Q: What does PBEsol give for ordered YSe0.8S0.2 (I4/mmm, #139)?
A: The V/N is 22.5 A^3/atom.

Task: estimate the HSE06+D3(BJ) result for C10H4F3NO2S (P2_1/c, #14) (at 8 gigapascals).
Answer: V/N 8.5 A^3/atom
Experimentally, C10H4F3NO2S (P21/c) at ambient pressure has a volume of 11.35 Å³/atom (120 K, diffraction).